Computed values

When monazite-type LaVO4 is calculated with optB86b-vdW (remark: without LO-TO splitting), the highest Γ-point phonon frequency is 876 cm⁻¹. As measured, it has a highest zone-centre phonon of 882 cm⁻¹ (single crystal, polarized Raman).
When La2Hf2O7 pyrochlore is calculated with SCAN (remark: without LO-TO splitting), the highest Γ-point phonon frequency is 769 cm⁻¹. Experimentally, La2Hf2O7 (Fd-3m) has a highest zone-centre phonon of 755 cm⁻¹ (pyrochlore, powder, highest Raman-active mode, F2g, Raman spectroscopy).
When delafossite CuFeO2 is calculated with r2SCANh (remark: without LO-TO splitting), the highest Γ-point phonon frequency is 698 cm⁻¹. Experimentally, it has a highest zone-centre phonon of 692 cm⁻¹ (delafossite 3R rhombohedral, single crystal, 300 K, polarized micro-Raman).
We ran revPBE on covellite CuS (remark: without LO-TO splitting) and found that its highest Γ-point phonon frequency is 421 cm⁻¹. Experimentally, CuS (P63/mmc) has a highest zone-centre phonon of 475 cm⁻¹ (film, Raman spectroscopy).
We ran r2SCAN on HgTe (F-43m) (remark: without LO-TO splitting) and found that its highest Γ-point phonon frequency is 101 cm⁻¹. In experiments on HgTe (zinc blende, F-43m), the highest zone-centre phonon is 116 cm⁻¹ (film, 1.5 K, resonant Raman scattering).
We ran r2SCAN-L on Ta2AlC MAX phase (P63/mmc) (remark: without LO-TO splitting) and found that its highest Γ-point phonon frequency is 650 cm⁻¹.
When thiospinel ZnCr2S4 is calculated with BLYP (remark: without LO-TO splitting), the highest Γ-point phonon frequency is 353 cm⁻¹.
When 2H-SnS2 is calculated with HSE06+D3 (remark: without LO-TO splitting), the highest Γ-point phonon frequency is 355 cm⁻¹. Measurements on it find a highest zone-centre phonon of 339 cm⁻¹ (single crystal, room-temperature far-infrared reflectivity).
When cubic perovskite KTaO3 is calculated with B3LYP (remark: without LO-TO splitting), the highest Γ-point phonon frequency is 517 cm⁻¹. In the lab, it shows a highest zone-centre phonon of 546 cm⁻¹ (single crystal, 300 K, hyper-Raman scattering).
We ran vdW-DF-cx on chalcopyrite ZnSnP2 (remark: without LO-TO splitting) and found that its highest Γ-point phonon frequency is 349 cm⁻¹.
We ran AM05 on m-GaTe (remark: it relaxed far from the starting structure; without LO-TO splitting) and found that its highest Γ-point phonon frequency is 279 cm⁻¹. In experiments on it, the highest zone-centre phonon is 280 cm⁻¹ (monoclinic layered, 300 K, Raman spectroscopy).
When KNb3O8 (Cmcm) is calculated with PET-OMat, harmonic, on a structure that the potential relaxed and DFT didn't (remark: without LO-TO splitting), the highest Γ-point phonon frequency is 950 cm⁻¹.